Computed values

r²SCAN run on CsSn2AsBr2 [P-6m2] finished: min. optical phonon freq. at Γ (imag. as negative) = 36.77 1/cm
MACE-MPA-0 (machine-learned potential) run on HfCoNiSi2 [I-4m2], [001] axis strained uniaxially by +1.5% finished: strain energy per atom = 1.620 meV per atom, σ_uniaxial (tensile > 0) = 2.561 GPa
GGA-PBE run on Ni2Ag3Cu2Ga [Pmmm], under 3 GPa finished: calculated VBM–CBM gap = 0.00 eV
GGA-PBEsol run on BaTiS3 [P63/mmc] finished: V/N = 22.0 A^3/atom; vs expt.: volume = 22.92 Å³/atom (diffraction)
WC run on YAlN2 [R-3m] finished: me* = 0.31 m0
rSCAN run on YCl3 [P63/m], -1.6% uniaxial strain along [0001] finished: calculated VBM–CBM gap = 4.42 eV
r²SCAN run on HfNbSi2C4 [P3m1] finished: density of states N(E) averaged over approximately EF ± 0.4 eV = 0.248 states/eV per atom
GGA-PBE run on HfPtS2Te2, sheet, uniaxial strain of +0.75% parallel to the shortest primitive vector finished: electron work function = 4.57 eV
GGA-PBE run on AuBi2 [Fm-3m] finished: density of states N(E) averaged over approximately EF ± 0.2 eV = 0.275 states/eV per atom, ⟨vF⟩ = 12.46 10⁵ m/s, polycrystalline shear modulus in the Voigt-Reuss-Hill approximation = 6.51 GPa, VRH Young's modulus = 18.89 GPa, stiffness matrix element C11 = 85.96 GPa, stiffness matrix element C12 = 53.89 GPa
GGA-PBEsol run on paraelectric LiNbO3 finished: lattice parameter a = 5.179 Å, c = 13.64 Å, crystallographic density Dx = 4.648 g/cc, average nearest-neighbor distance ⟨dNN⟩ = 1.968 Å, d_min(Li–first shell) = 1.965 Å, d_max from Li to its first coordination shell = 1.965 Å; vs expt.: a = 5.138, c = 13.499 Å (diffraction); LiNbO3 (trigonal, R3c): density = 4.64 g/cm³ (X-ray density)
HSEsol run on Sc2GaAlO6 [R3] finished: calculated minimum direct energy gap = 6.417 eV
GGA-PBEsol run on rutile MoO2 [P42/mnm] finished: formation energy per atom = -1.84 eV atom⁻¹; vs expt.: formation enthalpy = -130 kcal/mol (tetragonal, TiO2 type, 298 K)